Simulation summary

TiMo3S5Te3 (space group P3m1) was studied in rVV10, where its atomic volume equals 21.5 Å^3/atom.

Within r²SCAN, GaAlS2Se (space group Cm) is found to have an atomic volume of 23.1 Å^3/atom.

Within PET-OMat-S+D3(BJ) (machine-learned potential), MgZn2N2 (space group P-3m1) (+2% biaxial strain in the (0001) plane) is found to have an atomic volume of 11.1 Å^3/atom.

Within GGA-PBEsol, Cd3ZnSe4 (space group R3m) (at 2 GPa) is found to have an atomic volume of 25.7 Å^3/atom.

Within GGA-PBEsol, SrAuAs (space group P-6m2) is found to have an atomic volume of 24.1 Å^3/atom.

K2Ca2IBr5 (space group P1) was studied in PET-OMat-S (machine-learned potential), where its atomic volume equals 39.1 Å^3/atom.

Ba2Cd2Au4ZnCu (space group C222) was studied in HSE, where its atomic volume equals 24.6 Å^3/atom.

Within GGA-PBEsol, LaAu4Ag2 (space group I4/mmm) is found to have an atomic volume of 19.5 Å^3/atom.

LaCuNiGe2 (space group I-4m2) was studied in GGA-PBEsol, where its atomic volume equals 17.2 Å^3/atom.

Within LDA, Al3P2As (space group P3m1) is found to have an atomic volume of 20.8 Å^3/atom.

Within LDA, Zr8AlGa (space group P4/m) is found to have an atomic volume of 20.1 Å^3/atom.

InAg2Sb (space group R-3m) was studied in MS0, where its atomic volume equals 21.7 Å^3/atom.

Within GGA-PBEsol, RbK3Na2As2 (space group P3m1) is found to have an atomic volume of 32.6 Å^3/atom.

Within GGA-PBEsol, Ru5Ni (space group P-6m2) (at 20 GPa) is found to have an atomic volume of 12.2 Å^3/atom.

CsRb2TlCl4 (space group P2/m) was studied in r²SCAN, where its atomic volume equals 37.1 Å^3/atom.

KScS2 (space group P-3m1) was studied in r²SCAN, where its atomic volume equals 23.3 Å^3/atom. Experimentally, KScS2 (R-3m) has a volume of 22.76 Å³/atom (292 K, diffraction).